Simulation summary

InI (Cmcm) by r2SCAN+rVV10, corrected for spin-orbit coupling -> E_f -0.51 eV/atom; vs expt.: formation enthalpy -27.8 kcal/mol (298 K)
Ba2GdInTe5 (Cmc21) by B3LYP -> calculated minimum direct band gap 1.83 eV
Hf2SnC MAX phase by SCAN -> compression modulus 154 GPa; vs expt.: bulk modulus 169 GPa (211 MAX phase, hexagonal, powder, 300 K, high-pressure energy-dispersive XRD in DAC)
orthorhombic PdSe2 (Pbca), on the r2SCAN structure by G0W0@PBE -> calculated minimum direct band gap 1.29 eV
scheelite-type EuWO4 by HSEsol -> optical permittivity ε_opt 4.02; vs expt.: electronic permittivity 3.24 (scheelite type)
CeSn3 (Pm-3m) by r2SCAN0 -> lattice parameter a 4.741 Å; vs expt.: a = 4.72 Å (cubic)
B20 PtAl by r²SCAN -> E_f -1.11 eV/atom; vs expt.: formation enthalpy -47.95 kcal/mol, or -1.04 eV/atom (298 K)
fcc Ir (Fm-3m) by OFR2 -> net magnetic moment μ 0.00 μB/atom
orthorhombic perovskite SmFeO3 by BLYP -> average volume per atom 12.3 A^3/atom; vs expt.: volume 11.63 Å³/atom (diffraction)
NiCr2O4 (Fd-3m) by MS2 -> local spin moment on Ni 1.56 μ_B, local spin moment on Cr 2.34 μ_B; vs expt.: NiCr2O4 (Fddd): ordered moment 1.83 μB (for Ni, 2 K, neutron powder diffraction), ordered moment 1.49 μB (for Cr, 2 K, neutron powder diffraction)
Ruddlesden-Popper Ba3Zr2S7 (P42/mnm) by rVV10 -> lattice parameter a 7.159 Å, c 25.482 Å; vs expt.: a = 7.071, c = 25.418 Å (n=2 Ruddlesden-Popper, tetragonal, single crystal, 100 K, single-crystal X-ray diffraction)
orthorhombic Al2W3O12 by HSE06+D3 (remark: D3 may have made this false; the highest polar mode's) -> νTO(Γ) 1089 cm-1
CrB-type ScSi by r²SCAN -> average volume per atom 18.1 A^3/atom
chalcopyrite CdGeAs2 (I-42d) by OFR2 -> lattice parameter a 5.937 Å, c 11.251 Å; vs expt.: a = 5.943 Å
ZrSeS (P3m1) by vdW-DF3-opt2 -> average volume per atom 23.6 A^3/atom
CoCO3 (R-3c) by HSE06 -> elastic constant C33 156 GPa, elastic constant C44 51.1 GPa, elastic constant C66 75.3 GPa
double perovskite Cs2NaFeCl6 by r2SCAN+U+rVV10 -> lattice parameter a 10.265 Å; vs expt.: a = 10.333 Å (X-ray powder diffraction)
orthorhombic YFeO3 (Pnma), on the r2SCAN+D3 structure by HSE06 (remark: on the structure from r²SCAN+D3, of the electrons alone, at long wavelengths) -> refractive index n 2.23, birefringence δ 0.0497; vs expt.: size of the birefringence 0.034 (single crystal, n_a - n_b, light along c, wavelengths 1100-1800 nm; later compensator data somewhat smaller, polarization rotation spectrum)
stannite Cu2ZnGeSe4 by B3LYP -> calculated E_gap 0.91 eV; vs expt.: Cu2ZnGeSe4 (phase not stated): band gap 1.63 eV (direct)
Y2Mo4O15 (P21/c) by r2SCAN+D3 (remark: D3 may have made this false) -> lattice parameter a 6.763 Å, lattice parameter b 9.588 Å, c 10.507 Å, unit cell parameter beta 105.56 °; vs expt.: a = 6.811, b = 9.583, c = 10.512 Å (monoclinic, single crystal, 293 K, single-crystal X-ray diffraction, on the paper's own axes)
yellow-phase CsPbI3, on the r2SCAN+rVV10 structure by G0W0@r2SCAN -> calculated minimum direct band gap 4.04 eV
kyawthuite (BiSbO4) (C2/c) by r2SCAN+D4 (remark: without LO-TO splitting) -> highest-frequency Γ mode without LO–TO splitting 779 cm-1; vs expt.: highest zone-centre phonon 783 cm⁻¹ (powder, Raman)
Ti2Ag (I4/mmm) by PET-OMat (a learned potential that was trained on PBE), at its own relaxed structure and not DFT's -> E_f -0.08 eV/atom; vs expt.: formation enthalpy -0.02384 eV/atom (powder, direct synthesis calorimetry)
scheelite SrWO4 by revTPSS (remark: without LO-TO splitting) -> highest-frequency Γ mode without LO–TO splitting 914 cm-1; vs expt.: highest zone-centre phonon 921 cm⁻¹ (room-temperature Raman scattering)